Ag4Te4Ti [I-42m, tetragonal] by HISS+SOC => calculated minimum direct band gap 1.942 eV, direction-averaged hole mass mh (harmonic mean) 0.567 mₑ, Voigt–Reuss–Hill shear modulus 12.74 GPa, VRH Young's modulus 34.15 GPa, C11 51.81 GPa, C12 27.76 GPa
In2GaAlP4 [Cm], -1.2% biaxial strain in the (100) plane by DFT (PBEsol) => calculated minimum direct band gap 1.123 eV
CaGe2O5 [P-1, triclinic], +2% equibiaxial strain in (100) by HISS => calculated minimum direct band gap 5.600 eV, energy difference ΔE with respect to the unstrained lattice 8.880 meV/atom, mean biaxial stress (tension positive) 6.167 GPa
BaAl2O4 [Ama2], -1% biaxial strain in the (001) plane by r2SCAN meta-GGA => calculated minimum direct band gap 4.554 eV [measured: unstrained BaAl2O4 (P63): band gap = 5.8 eV (approximate)]
At2Cl2Cs2Pb [I4/mmm, tetragonal], under uniaxial strain of +2% in the [110] direction by B3LYP => calculated minimum direct band gap 3.434 eV
PbSnO3 [R-3c] by DFT (PBEsol) => calculated minimum direct band gap 2.339 eV [measured: PbSnO3 (Fd-3m): band gap = 2.8 eV (powder, UV-vis diffuse reflectance)]
lutetium sulfide [Fddd, orthorhombic] by HISS => calculated minimum direct band gap 2.956 eV
Ba3Sc2Cu2O5S2 [I4/mmm], -2.25% uniaxial strain along [001] by GW (G0W0 from HSE06) => calculated minimum direct band gap 3.270 eV [measured: unstrained Ba3Sc2Cu2O5S2 (I4/mmm): band gap = 3.27 eV (powder, diffuse reflectance)]
bismuth sulfobromide [P21/m, monoclinic] by r2SCAN+D3(BJ) => calculated minimum direct band gap 2.109 eV [measured: BiSBr (Pnma): smallest direct gap = 1.97 eV (nanostructure, diffuse reflectance)]
Na2InGaSe4 [I-4], at 1.5 GPa by DFT-LDA (remark: doubtful: it relaxed to a cell whose proportions differ from the given one's by over 8%) => calculated minimum direct band gap 1.414 eV
Sr2AlNbO6 [Fm-3m], +0.5% biaxial strain in the (110) plane by DD-r2SCANH => calculated minimum direct band gap 5.436 eV
GeLi2SSe2 [Imm2, orthorhombic] by DFT-LDA => calculated minimum direct band gap 0.217 eV
Al5AsN2P2 [Imm2, orthorhombic] by HSE06 hybrid DFT => calculated minimum direct band gap 2.436 eV
Ga2AlSb3 [I-4m2] by GLLB-SC => calculated minimum direct band gap 0.794 eV
Al2GaInP4 [P-42m, tetragonal] by DFT-LDA => calculated minimum direct band gap 1.499 eV
wurtzite beryllium telluride by N12-SX => calculated minimum direct band gap 3.492 eV [measured: BeTe (F-43m): smallest direct gap = 4.1 eV (298 K)]
Cs2MoO2S2 [C2/c], -1.2% biaxial strain in the (001) plane by B1WC => calculated minimum direct band gap 3.439 eV
AgGaGeO4 [I-4], on the lattice of AgAlGeO4 by mTASK => calculated minimum direct band gap 2.930 eV
CrCu2S4 [P-42m, tetragonal] by HSE06 hybrid DFT => calculated minimum direct band gap 1.282 eV
Al2BiP [I-42d, tetragonal], under uniaxial strain of -1.5% in the [001] direction by DFT (PBEsol) => calculated minimum direct band gap 0.718 eV
bismuth indate [Pna21, orthorhombic], +1.5% (010) biaxial strain, out-of-plane dimension fixed by DFT (PBEsol) => calculated minimum direct band gap 2.916 eV
BGaP2 [R3m, rhombohedral] by HSE06 hybrid DFT => calculated minimum direct band gap 2.091 eV
AgLaLi2P2 [P-3m1, trigonal], in the NaLi2LaP2 lattice by evGW@r2SCAN => calculated minimum direct band gap 0.941 eV
hafnium oxide [Pca21, orthorhombic], under uniaxial strain of -4.5% in the [001] direction by GW (G0W0 from r2SCAN) => calculated minimum direct band gap 6.202 eV [measured: unstrained HfO2 (phase not stated): smallest direct gap = 5.9 eV]